DFT-PBEsol predicts that rhombohedral Zn3CdMgS5 (space group #160) (uniaxial strain ε = +2% along [1-100]) has a volume per atom of 21.1 A^3/atom. r²SCAN+D3(BJ)-ATM predicts that monoclinic NbYO4 (space group #12) has a volume per atom of 15.2 A^3/atom. Experimentally, NbYO4 (C2/c) has a volume of 12.22 Å³/atom (diffraction). SevenNet-0 (machine-learned potential) predicts that tetragonal SnSiO4 (space group #82) has a volume per atom of 19.0 A^3/atom. PET-MAD-S 1.6 (machine-learned potential) gives Mg4ZnSe5 (space group R3m) a volume per atom of 25.6 A^3/atom. BEEF-vdW predicts that triclinic ReLi2Br4Cl2 (space group #2) (remark: not the ground state) has a volume per atom of 26.6 A^3/atom. vdW-DF3-opt2 predicts that hexagonal Co6MgP4 (space group #187) has a volume per atom of 11.2 A^3/atom. In experiments on it, the volume is 11.62 Å³/atom (diffraction). vdW-DF3-opt1 predicts that hcp Al (space group #194) (uniaxial strain ε = -0.8% along [0001]) has a volume per atom of 16.4 A^3/atom. Experimentally, unstrained Al (Fm-3m) has a volume of 16.41 Å³/atom (diffraction). DFT (LDA) predicts that HfPtSi (space group F-43m) (-2% uniaxial strain along [001]) has a volume per atom of 17.9 A^3/atom. When unstrained HfPtSi (Pnma) is measured, the volume is 15.91 Å³/atom (diffraction). rSCAN predicts that half-Heusler ZnLiP (under 6 GPa) has a volume per atom of 14.4 A^3/atom. In experiments on ZnLiP (F-43m) at ambient pressure, the volume is 16.08 Å³/atom (diffraction). vdW-DF3-opt1 gives orthorhombic Zn2AuNiSr (space group #63) a volume per atom of 19.0 A^3/atom. DFT-HSE06 predicts that monoclinic Ga2InBN4 (space group #6) has a volume per atom of 10.8 A^3/atom. PBEsol+D3 predicts that Hg3Se2Te (space group P3m1) has a volume per atom of 30.1 A^3/atom. DFT-r2SCAN gives tetragonal Pd3Ti (space group #139) a volume per atom of 14.8 A^3/atom. In the lab, Pd3Ti (Pm-3m) shows a volume of 13.94 Å³/atom (diffraction). DFT-r2SCAN predicts that tetragonal TiZrSi (space group #139) has a volume per atom of 17.6 A^3/atom. DFT-PBEsol predicts that cubic AgRu (space group #221) has a volume per atom of 14.9 A^3/atom. r²SCAN+SOC gives rhombohedral Mg2GaGe (space group #160) a volume per atom of 21.3 A^3/atom.